| crystal | space group | case | theory | remark | result | measured |
|---|---|---|---|---|---|---|
| tetragonal ordered Si₀.₂₅Ge₀.₇₅ | P4̄m2, No. 115 | - | PET-OMAD-S (machine-learned potential) | - | mean atomic volume 22 A^3/atom | - |
| LaNi4Cu | P-6m2 | +1.5% uniaxial strain along [0001] | PBEsol | - | average DOS within approximately ±0.2 eV of the Fermi level 0.965 states/eV per atom; DOS spin polarization near EF -20.25 %; largest local spin magnetic moment μ_spin 0.112 μB; strain energy 2.058 meV per atom; uniaxial stress (tension positive) 2.954 GPa | - |
| tetragonal zirconium silicate (ZrSiO₄) | P4/nbm, No. 125 | - | MACE-MPA-0+D3(BJ) (machine-learned potential) | - | mean atomic volume 10 A^3/atom | ZrSiO4 (I41/amd): volume 10.94 Å³/atom (diffraction) |
| SnGe3Si2N8 | Pm | - | PET-MAD-S 1.6 (machine-learned potential) | - | bulk modulus K 187 GPa | - |
| tetragonal Rb₄SrSe₂F₂ | P4/mmm, No. 123 | - | PBE+D3(BJ) | - | ρ_calc 2.804 g/cc; average nearest-neighbour interatomic distance 2.886 Å; a-axis length 4.879 Å; unit-cell parameter c 15.56 Å; mean distance between the rubidium site and the 2 closest atoms 2.630 Å | - |
| SrHgF3 | R3c | - | PET-MAD-S 1.6 (machine-learned potential) | without LO-TO splitting | ω_max(Γ) 373 cm-1 | - |
| RbTlPtI6 | F-43m | - | PBEsol | without LO-TO splitting | ω_max(Γ) 187 cm-1 | - |
| ilmenite TiFeO3 | R-3 | -1.2% biaxial strain in the (0001) plane | PBE | - | a-axis length 5.023 Å; unit-cell parameter c 14.26 Å; ρ_calc 4.851 g/cc; average nearest-neighbour interatomic distance 1.925 Å; minimum first-shell distance around O 1.894 Å; d_max from O to its first coordination shell 2.151 Å | unstrained TiFeO3 (ilmenite, R-3): a = 5.093, c = 14.055 Å, density 4.8 g/cm³ (average for mineral) |
| monoclinic Ba₄Y₂ScInSe₁₀ | Cm, No. 8 | - | optB88-vdW | - | harmonic average of the effective mass of holes over crystal directions 0.489 m0 | - |
| cubic strontium titanate | Pm3̄m, No. 221 | - | PBEsol | - | bulk modulus K 185 GPa | bulk modulus 178.7 GPa (perovskite, isothermal) |
| cubic indium suboxide (In₂O) | Pn3̄m, No. 224 | - | revPBE | without LO-TO splitting | ω_max(Γ) 224 cm-1 | - |
| monoclinic Ti₂PdPtSi₄ | Pm, No. 6 | - | PBE | doubtful: it includes the strain energy of another functional's geometry | heat of formation -0.5 eV atom⁻¹ | - |
| trigonal ordered Sn₀.₈Ge₀.₂Se₂ | P3̄m1, No. 164 | under uniaxial strain of -1.2% in the [11̄00] direction | PBE+D3(BJ) | - | theoretical band gap 0.0 eV | - |
| orthorhombic vanadium pentoxide | Pmmn, No. 59 | pressure: 1 GPa | r²SCAN+D3(BJ)-ATM | without LO-TO splitting | ω_max(Γ) 1040 cm-1 | V2O5 (layered V2O5 (PDF 41-1426), Pmmn) at ambient pressure: highest zone-centre phonon 996 cm⁻¹ (powder, operando Raman spectroscopy) |
| delafossite PdCoO₂ | R3̄m, No. 166 | - | PW91 | - | average Fermi velocity 4.547 10⁵ m/s | - |
| cubic Rb₂KAsF₆ | Fm3̄m, No. 225 | - | HSEsol | - | theoretical band gap 5.9 eV | - |